- S3 Sn1 [P1, no. 1]: r²SCAN+rVV10 formation energy from the elements -0.4 eV per atom
- In2WO3 [Cmcm]: r²SCAN formation energy from the elements -1.5 eV per atom
- Bi2 Ir1 Se5 [P1̄, no. 2]: HSE06+D3 formation energy from the elements -0.4 eV per atom
- As1 O4 Sc1 [I4₁md, no. 109]: r²SCAN formation energy from the elements -2.3 eV per atom
- Lu2SnO4 [R-3]: r²SCAN+rVV10 formation energy from the elements -3.2 eV per atom
- NaSr6Ni3O12 [R32]: r²SCAN+U formation energy from the elements -2.2 eV per atom
- Cu1 In2 N5 Si2 [Pnma, no. 62]: r²SCAN formation energy from the elements -0.6 eV per atom
- Bi2 Cu2 O5 [C2/m, no. 12]: r²SCAN+rVV10 formation energy from the elements -1.0 eV per atom
- Al1 Li2 Mn2 Ni1 O8 [P2₁, no. 4]: r²SCAN+U formation energy from the elements -2.1 eV per atom
- Dy1 Fe1 O3 [R3c, no. 161]: r²SCAN formation energy from the elements -2.8 eV per atom [measured: Dy1 Fe1 O3 (Pnma): formation enthalpy -1379 kJ/mol (compiled experimental thermochemistry)]
- Mn5 Ni1 Si6 [P3, no. 143]: r²SCAN formation energy from the elements -0.3 eV per atom
- Al4 Si3 [R3, no. 146]: r²SCAN formation energy from the elements 0.3 eV per atom